DFT results

We ran DFT-PBEsol on cubic RhVGe in F$\bar{4}$3m and found that its elastic constant C44 is 77.57 GPa, its Poisson's ratio (Hill average) is 0.351, its longitudinal speed of sound in a polycrystal is 5.811 km/s, its transverse speed of sound in a polycrystal is 2.783 km/s and its elastic Debye temperature is 372.4 K.

When tetragonal Pd$_8$MoCr in P4/m is calculated with PET-OMat-S (machine-learned potential) (remark: not the ground state), the bulk modulus is 163 GPa.

We ran DFT-PBEsol on Nb2W2CN3 in P3m1 and found that its formation energy is -0.8 eV per atom.

When VFe4AlGe2 in R-3m is calculated with PET-OMat-S (machine-learned potential), the formation energy is -0.3 eV per atom.

We ran SCAN on HfTiW in Imma (remark: doubtful: it includes the strain energy of another functional's geometry) and found that its formation energy is 0.0 eV per atom.

When hexagonal barium nickelate in #186 (uniaxial strain ∥ [1-100]: +0.8%) is calculated with HISS+SOC, the calculated smallest direct gap is 3.701 eV.

We ran DFT (r2SCAN) on trigonal indium(I) selenide (In$_2$Se) in P$\bar{3}$m1 (fixed In$_2$Te cell) (remark: doubtful) and found that its mean Fermi velocity is 5.019 10⁵ m/s.

We ran PET-OMAD-S (machine-learned potential) on orthorhombic SnSi$_5$ in Imm2 (remark: without LO-TO splitting) and found that its highest zone-center phonon frequency is 487 cm⁻¹.

We ran DFT-PBEsol on orthorhombic Ga$_3$BP$_3$Sb in Amm2 and found that its formation energy is -0.2 eV per atom.

We ran DFT (r2SCAN) on Ti2Pd3 in C2/m and found that its volume is 15 Å³ per atom. When Ti2Pd3 (Cmcm) is measured, the volume is 15.33 Å³/atom (diffraction).

We ran rVV10 on triclinic CuC$_2$N$_2$Te$_2$ in P$\bar{1}$ and found that its formation energy is 0.4 eV per atom.

When InGa3Te3S in P3m1 (-1% biaxial strain in the (0001) plane) is calculated with r²SCAN+D3(BJ), the strain normal to the (0001) plane is 0.582 %.

When La2PdCu in P4/mmm is calculated with DFT (r2SCAN), the formation energy is -0.4 eV per atom.

When orthorhombic W$_5$Ta in Cmmm (uniaxial strain ε = -3.6% along [001]) is calculated with hybrid DFT (HSE06) (remark: without LO-TO splitting), the highest zone-center phonon frequency is 241 cm⁻¹.

When HfTiAu in P4/nmm is calculated with MACE-MPA-0 (machine-learned potential), the elastic constant C44 is 88.12 GPa, the Poisson's ratio (Hill average) is 0.348, the longitudinal speed of sound in a polycrystal is 4.006 km/s, the transverse speed of sound in a polycrystal is 1.934 km/s and the elastic Debye temperature is 243.6 K.

When tetragonal Al$_4$Ir$_6$VTa in I4/mmm (uniaxial strain ε = +2.4% along [001]) is calculated with hybrid DFT (HSE06), the calculated band gap is 0.0 eV.

We ran MS2 on orthorhombic PtIrMoW in Pmmm and found that its density of states within about 0.2 eV of the Fermi level is 0.570 states/eV per atom and its mean Fermi velocity is 5.020 10⁵ m/s.

When orthorhombic IrNi$_2$Mn$_3$Hf$_6$ in Immm is calculated with MACE-MPA-0 (machine-learned potential), the shear modulus (Hill average) is 61.48 GPa, the Young's modulus (Hill average) is 162.2 GPa, the highest zone-centre vibration of the computed cell is 184.6 cm⁻¹, the energy of mixing from Hf2MnIr and Hf2MnNi in the Fm-3m structure is 7.325 meV/atom, the Poisson's ratio (Hill average) is 0.319 and the longitudinal speed of sound in a polycrystal is 4.185 km/s.

We ran BEEF-vdW on monoclinic CH$_5$NO$_2$ in Pc and found that its lowest optical phonon at the zone centre (negative if imaginary) is 57.46 cm⁻¹.

When CsRb2InBr4 in P2/m (+2.4% uniaxial strain along [010]) is calculated with DFT (r2SCAN), the energy relative to the unstrained cell is 0.799 meV/atom and the uniaxial stress, positive in tension is 0.258 GPa.

When trigonal ordered Hf$_{0.5}$Zr$_{0.5}$SeTe in P3m1 is calculated with rVV10, the lowest optical phonon at the zone centre (negative if imaginary) is 22.11 cm⁻¹.

We ran DFT (r2SCAN) on GeN3Cl in P21/m (on the lattice of PbN3Cl) and found that its lowest optical phonon at the zone centre (negative if imaginary) is -156.9 cm⁻¹, its mean electronic relative permittivity is 4.292 and its long-wavelength refractive index (mean over directions) is 2.072.

We ran hybrid DFT (HSE06) on FeSi2 in I4/mcm (remark: not the ground state) and found that its lowest optical phonon at the zone centre (negative if imaginary) is 226.0 cm⁻¹.

When tetragonal Ag$_3$Ti$_5$ in P$\bar{4}$m2 is calculated with hybrid DFT (HSE06), the net magnetic moment is 0.8 μB per atom.

We ran PET-OMat-S (machine-learned potential) on triclinic ordered BaAs$_{0.25}$P$_{2.75}$ in P1 and found that its volume is 26 Å³ per atom.

We ran HSE12s on monoclinic Bi$_2$EuNa$_3$S$_6$ in C2/m and found that its net magnetic moment is 0.5 μB per atom.

We ran DFT (r2SCAN) on trigonal ordered GaP$_{0.5}$As$_{0.375}$Sb$_{0.125}$ in P3m1 and found that its density is 4.813 g/cm³, its mean distance to the nearest neighbour is 2.404 Å, its lattice constant a is 3.958 Å, its lattice constant c is 26.15 Å and its mean distance from the Ga site to its 4 nearest neighbours is 2.435 Å.

We ran DD-PBE0 on tetragonal CuYOSe in P4/nmm (under an applied pressure of 10 GPa) and found that its calculated smallest direct gap is 2.749 eV. As measured, CuYOSe (tetragonal layered LaCuOS-type, P4/nmm) at ambient pressure has a band gap of 2.58 eV (powder, diffuse reflectance).

We ran DFT (r2SCAN) on La1 Na1 S1 Se2 Sr1 in No. 63 and found that its mean electron effective mass is 0.63 electron masses.

When triclinic AlInCuLiTe$_3$S in P1 is calculated with DFT-PBEsol, the mean electron effective mass is 0.16 electron masses.

We ran DFT-PBEsol on hcp aluminum (uniaxial strain ε = -1.6% along [0001]) (remark: doubtful) and found that its energy relative to the unstrained cell is 1.876 meV/atom.

We ran DFT (LDA) on orthorhombic MoWSiN in Pmm2 and found that its calculated band gap is 0.0 eV.